Crystal & Symmetry & Case & experimental value & Method & Volume [Å³/atom] \\
\hline
IrTeF & P3m1, trigonal & - & - & PET-MAD-S 1.6+D3(BJ) (machine-learned potential) & 18.6 \\
tantalum pentoxide & I4/mmm, tetragonal & - & Ta2O5 (Pmmm): volume = 12.73 Å³/atom (diffraction) & r²SCAN & 14.2 \\
Cd₆S₅Te & R3, rhombohedral & pressurized to 4.5 GPa & - & r²SCAN & 25.1 \\
TiVN₂ & R-3m, rhombohedral & -2.4% [11-20] uniaxial strain & - & PET-OMAD-S (machine-learned potential) & 8.8 \\